{"compound": "RbIO2Cl2", "space_group": "No. 63", "method": "r2SCAN+rVV10", "hole mass (along a) [m_e]": 4.2, "hole mass (along b) [m_e]": 4.5, "hole mass (along c) [m_e]": 13}
{"compound": "Ba2LaV3O11", "space_group": "P21/c", "method": "DFT-r2SCAN", "hole mass (along b) [m_e]": 6.0, "hole mass (along a) [m_e]": 15, "hole mass (normal to the ab plane) [m_e]": 17}
{"compound": "Li3Y2PuTe6", "space_group": "C2/m", "method": "r2SCAN+rVV10", "hole mass (along a) [m_e]": 0.45, "hole mass (along b) [m_e]": 1.4, "hole mass (normal to the ab plane) [m_e]": 2.8}
{"compound": "Cs2Cd3SiAs4", "space_group": "C222", "method": "r2SCAN+rVV10", "hole mass (along a) [m_e]": 0.30, "hole mass (along c) [m_e]": 0.34, "hole mass (along b) [m_e]": 34}
{"compound": "C15H14Cl2N2O2", "space_group": "No. 2", "method": "r2SCAN+rVV10", "hole mass (at 7° from [11−1]) [m_e]": 4.8, "hole mass (at 24° from the normal to the bc plane) [m_e]": 8.6}
{"compound": "C22H14Cl2F4N6O2Zn", "space_group": "No. 5", "method": "r2SCAN+rVV10", "hole mass (along b) [m_e]": 4.1, "hole mass (along a) [m_e]": 28}
{"compound": "V9Te8", "space_group": "No. 1", "method": "DFT-r2SCAN", "hole mass (at 7° from [10−1]) [m_e]": 3.6, "hole mass (at 19° from the normal to the ac plane) [m_e]": 5.7, "hole mass (at 13° from [111]) [m_e]": 10}
{"compound": "Pb4MgSe5", "space_group": "No. 166", "method": "r2SCAN+rVV10", "hole mass (in the ab plane) [m_e]": 0.16, "hole mass (along c) [m_e]": 0.21}
{"compound": "CaZr4O9", "space_group": "C2/m", "method": "DFT-r2SCAN", "hole mass (along c) [m_e]": 2.7, "hole mass (along b) [m_e]": 4.0}
{"compound": "C12H10Br2Te", "space_group": "No. 80", "method": "r2SCAN+rVV10", "hole mass (in the ab plane) [m_e]": 2.0, "hole mass (along c) [m_e]": 7.6}
{"compound": "(NH4)2Cd3(SO4)3(OH)2·2H2O", "space_group": "No. 36", "method": "r2SCAN+rVV10", "hole mass (along c) [m_e]": 7.8, "hole mass (along a) [m_e]": 13, "hole mass (along b) [m_e]": 16}
{"compound": "BaCaCuF7", "space_group": "No. 14", "method": "DFT-r2SCAN", "hole mass (at 6° from a) [m_e]": 10, "hole mass (at 6° from the normal to the ab plane) [m_e]": 26}
{"compound": "SrGdAuSe3", "space_group": "No. 63", "method": "r2SCAN+rVV10", "hole mass (along a) [m_e]": 0.33, "hole mass (along c) [m_e]": 1.1, "hole mass (along b) [m_e]": 1.6}
{"compound": "P2O3", "space_group": "P21/c", "method": "r2SCAN+rVV10", "hole mass (at 11° from [101]) [m_e]": 1.3, "hole mass (along b) [m_e]": 1.7, "hole mass (at 7° from [10−1]) [m_e]": 2.1}
{"compound": "Ag2PbGaF8", "space_group": "No. 10", "method": "DFT-r2SCAN", "hole mass (along [101]) [m_e]": 8.1, "hole mass (along b) [m_e]": 29}
{"compound": "CaMg2Bi2", "space_group": "No. 164", "method": "r2SCAN+rVV10", "hole mass (in the ab plane) [m_e]": 0.73, "hole mass (along c) [m_e]": 0.13, "experiment": "hole mass = 0.46 m_e (single crystal, density-of-states mass from room-temperature Seebeck and Hall data)"}